Simulation summary

| Formula | Space group | System | Theory | Remark | Result | observed |
|---|---|---|---|---|---|---|
| ordered Zn0.5Cd0.5Se | P3m1, trigonal | +3.6% isotropic strain within the (0001) plane | LDA+U | - | computed smallest direct gap 0.802 eV | unstrained Zn0.5Cd0.5Se (alloy, F-43m): band gap 2.1 eV (experimental value quoted from Adachi's 2009 compilation) |
| TaTiRu2Rh2Co2 | Pmmm | +1.2% biaxial strain in the (001) plane | PBEsol | - | density of states within about 0.2 eV of the Fermi level 1.029 states/eV per atom; energy relative to the unstrained cell 4.196 meV/atom; mean in-plane stress, positive in tension 4.608 GPa | - |
| ordered ZnTe0.75Se0.25 | P-43m, cubic | - | LDA | without LO-TO splitting | highest zone-center phonon frequency 199 cm⁻¹ | - |
| scandium orthotantalate | P2_1, monoclinic | - | PBE | doubtful | hole mass (harmonic mean over directions) 2.844 m_e | - |